DFT results

r²SCAN+rVV10 gives Na$_3$Se$_4$ (P1, triclinic) a theoretical bandgap of 1.2 eV.
r²SCANh gives SrCN$_2$ (C2/m, monoclinic) a theoretical bandgap of 4.8 eV.
HSE06 hybrid DFT gives MgZnGe$_2$As$_4$ (I$\bar{4}$, tetragonal) a theoretical bandgap of 1.2 eV.
r2SCAN meta-GGA predicts that NaNb3O6F3 (C2) has a theoretical bandgap of 0.0 eV.
HSE06 hybrid DFT predicts that Si3(BO3)4 (I-43d) has a theoretical bandgap of 8.0 eV.
r²SCAN+rVV10 predicts that Rb$_{11}$Ag$_3$O$_5$ (C2/m, monoclinic) has a theoretical bandgap of 0.0 eV.
HSE06 hybrid DFT predicts that WOBr4 (I4) has a theoretical bandgap of 1.9 eV.
HSE06 hybrid DFT predicts that TiSi$_2$C$_3$ (R3m, rhombohedral) has a theoretical bandgap of 2.1 eV.
HSE06 hybrid DFT predicts that V$_2$O$_5$ (P4/nmm, tetragonal) has a theoretical bandgap of 2.2 eV. Experiment gives V2O5 (orthorhombic, Pmmn) an optical gap of 2.2 eV (single crystal, optical absorption edge).
HSE06 hybrid DFT gives TiS2 (I-42d) a theoretical bandgap of 2.5 eV. Experiment gives TiS2 (P-3m1) a band gap of 0.3 eV (give or take 0.1, an indirect gap, at an unstated temperature, by angle-resolved photoemission, on a nearly stoichiometric sample).
HSE06 hybrid DFT predicts that RuN$_2$O$_2$F$_4$ (C2/m, monoclinic) has a theoretical bandgap of 0.2 eV.
DD-r²SCANH with r²SCAN's spin-orbit coupling predicts that Cs8ZnIn10 (P4/nnc) has a theoretical bandgap of 0.5 eV.
r2SCAN meta-GGA predicts that NbMoCH (I$\bar{4}$m2, tetragonal) has a theoretical bandgap of 0.0 eV.
rev-vdW-DF2 gives Cs$_3$Au$_7$ (P$\bar{1}$, triclinic) a theoretical bandgap of 0.0 eV.
HSE06 hybrid DFT predicts that Si$_7$Se$_2$ (I$\bar{4}$m2, tetragonal) has a theoretical bandgap of 0.8 eV.
DD-RSH-CAM with spin-orbit coupling predicts that K$_2$TaSbO$_6$ (R3, rhombohedral) has a theoretical bandgap of 6.5 eV.
HSE06 hybrid DFT gives K$_2$CuVSe$_2$S$_2$ (C2/c, monoclinic) a theoretical bandgap of 2.0 eV.
HSE06 hybrid DFT predicts that double half-Heusler Ti$_2$Ni$_2$InSb has a theoretical bandgap of 0.6 eV.
G0W0 with spin-orbit coupling gives LaB$_3$O$_6$ (P6$_3$, hexagonal) a theoretical bandgap of 8.9 eV.
r2SCAN meta-GGA predicts that Cs$_3$TaNb$_2$O$_6$F$_6$ (Pc, monoclinic) has a theoretical bandgap of 3.0 eV.
HSE06 hybrid DFT gives Ge$_2$Te$_3$ (P1, triclinic) a theoretical bandgap of 1.6 eV.
r²SCAN+U predicts that CuGeO3 (P21/c) has a theoretical bandgap of 1.9 eV. In the lab, CuGeO3 (orthorhombic chain germanate, Pmma) shows a band gap of 3.5 eV (optical absorption).
HSE06 hybrid DFT gives LiGaAs$_4$ (P2$_1$/c, monoclinic) a theoretical bandgap of 1.5 eV.
DD-r²SCANH with spin-orbit coupling gives ZrSn2O6 (C2/m) a theoretical bandgap of 5.1 eV.
HSE06 hybrid DFT predicts that Mg$_2$AlTaO$_6$ (R3, rhombohedral) has a theoretical bandgap of 6.3 eV.
HSE06 hybrid DFT predicts that Cu$_3$Au$_3$Nb$_2$Se$_8$ (R3m, rhombohedral) has a theoretical bandgap of 1.8 eV.
HSE06 hybrid DFT gives CdPo (F$\bar{4}$3m, cubic) (remark: without spin-orbit coupling) a theoretical bandgap of 0.1 eV.
HSE06+D3 gives BaTe3O8 (P42/m) a theoretical bandgap of 3.8 eV.
r²SCAN+U predicts that beta-BiFeO$_3$ has a theoretical bandgap of 2.2 eV.
DFT (PBEsol) predicts that Mo$_4$N$_2$H (R3m, rhombohedral) has a theoretical bandgap of 0.0 eV.
HSE06 hybrid DFT gives CaGa$_2$Si$_2$As$_2$ (P$\bar{3}$m1, trigonal) a theoretical bandgap of 0.8 eV.
r2SCAN meta-GGA gives Rh6Sn5Bi (P3) a theoretical bandgap of 0.0 eV.